Simulation summary

compound	space group	system	method	remark	result	measured
WHfSe2Te2	P-6m2	Sb(Te), site fraction 1/8	r²SCAN+D3(BJ)	doubtful: the cell's symmetry or starting geometry may have kept it from a lower structure	a 3.401 Å; c lattice constant 14.32 Å; doped-site bond distance d_avg, averaged over the 3 nearest neighbours 2.992 Å; change in average atomic volume -3.532 %	-
BaPtSb(11-20)	P-6m2	d_slab = 6.8 Å	DFT (PBE)	doubtful: it includes the strain energy of another functional's geometry	γ_surf 0.69 J/m²	-
NiAs-type vanadium monophosphide(11-20)	P63/mmc	d_slab = 12.4 Å	DFT (PBE)	-	DOS near E_F (about ±0.2 eV) 0.775 states/eV per atom	-
body-centered cubic elemental barium	-	-	DFT (PBE)	-	Poisson's ratio (Voigt–Reuss–Hill average) 0.186; longitudinal sound velocity v_l (polycrystalline) 3.123 km s⁻¹; transverse acoustic velocity v_T in polycrystalline form 1.939 km s⁻¹; Debye temperature (elastic) 165.7 K	Poisson's ratio 0.28 (bcc), longitudinal speed of sound 2.16 km/s, transverse speed of sound 1160 m/s, or 1.16 km/s (295 K), Debye temperature 110.5 K
MgAgAs-type LuAuSn(110)	-	d_slab = 11.6 Å	DFT (PBEsol)	-	DOS near E_F (about ±0.2 eV) 0.449 states/eV per atom	-
P-Ti3AlC	-	-	DFT (PBEsol)	-	DOS near E_F (about ±0.4 eV) 0.654 states/eV per atom	-
α′-CoFe(110)	-	d_slab = 12.1 Å	WC	-	total magnetic moment per atom 2.27 μB/atom	-
A15 Ti3Sb	-	-	DFT (PBE)	doubtful: the average over energy may be far from the value at the Fermi level itself, and can even change the other way	DOS near E_F (about ±0.4 eV) 1.478 states/eV per atom	-
TaSiC2	P3m1	V substituting for Ta (site 1 of 3), 16.7% V	DFT (PBEsol)	-	DOS near E_F (about ±0.4 eV) 0.320 states/eV per atom	-
ordered Hf0.25Zr0.75O2	I-42m	neutral V(O) (next to 1 Hf and 1 Zr), relative to the pure elements, supercell of 24 atoms	DFT (PBE)	-	defect formation enthalpy ΔH_f 5.79 eV	-
ScCuP2	P4/nmm	(100) surface, 5.4 Å film	DFT (PBE)	-	work function φ 4.56 eV	-
fluorite-type strontium dichloride(111)	Fm-3m	d_slab = 16.0 Å	r²SCAN+rVV10+SOC	-	γ_surf 0.31 J/m²	-
In2Ga2AsSb3	Amm2	-	PBE+D3(BJ)	-	E_form -0.09 eV/atom	-
CSiO4	P321	-	DFT (PBE)	-	harmonic mean of the directional hole effective masses 1.753 mₑ; largest normal-mode wavenumber at the simulation cell's Brillouin-zone center 1347 1/cm	-
Sr2TiO4	Fmmm	under -2% of biaxial strain in the (110) plane (on the ordered crystal's own axes)	DFT (PBE)	-	a 5.439 Å; unit cell dimension b 5.625 Å; c lattice constant 12.43 Å	-
AuGaAl(110)	P4mm	d_slab = 6.5 Å	DFT (PBEsol)	doubtful	work function φ 4.61 eV	-